Computed values

C2N2Se (Cmce, no. 64) by MACE-MPA-0+D3(BJ) (machine-learned potential) (remark: doubtful: it relaxed to a cell whose proportions differ from the given one's by over 8%) => volume 21.9 Å³ per atom [measured: C2N2Se (Pbca): volume 18.94 Å³/atom (200 K, diffraction)]
Nb6C5As (P-31m, no. 162) by r²SCAN => volume 12.3 Å³ per atom
Pd8Pt3Fe (P2/m, no. 10) by PET-OMat-S (machine-learned potential) => volume 15.1 Å³ per atom
Cu3IrIn8 (Pm-3m) by r2SCAN+SOC => volume 21.0 Å³ per atom
SnTa (P63/mmc, no. 194) by GGA-PBEsol => volume 26.7 Å³ per atom
SnY3Mg2 (P-3m1, no. 164), +1.2% biaxial strain in the (0001) plane by SevenNet-0 (machine-learned potential) => volume 27.6 Å³ per atom
ZrHf2N (Cmmm, no. 65) by LDA => volume 16.7 Å³ per atom
PtMn (P4/mmm), +1.5% uniaxial strain along [100] by HSE => volume 15.3 Å³ per atom [measured: unstrained PtMn (P4/mmm): volume 14.66 Å³/atom (diffraction)]
Mn8Ga (I4/mmm) by PET-OMat-S (machine-learned potential) => volume 11.2 Å³ per atom
TaPCl (Cm, no. 8), -2% biaxial strain in the (001) plane by vdW-DF-C09 => volume 18.4 Å³ per atom
VB2 (R-3m, no. 166) by GGA-PBEsol => volume 8.2 Å³ per atom [measured: VB2 (P6/mmm): volume 7.93 Å³/atom (295 K, diffraction)]
PbSnTe2 (P4/mmm) by LDA => volume 31.7 Å³ per atom
InGa6As7 (R3m), -0.8% biaxial strain in the (0001) plane by PET-MAD-S 1.6 (machine-learned potential) => volume 23.3 Å³ per atom
Sr3Ni (P6322) by HSE => volume 41.6 Å³ per atom
Mo3Nb2Se10 (Cm, no. 8), -3.6% biaxial strain in the (001) plane by r2SCAN+D3(BJ) => volume 19.7 Å³ per atom
As2Se5 (C2/m, no. 12) by rev-vdW-DF2 => volume 25.2 Å³ per atom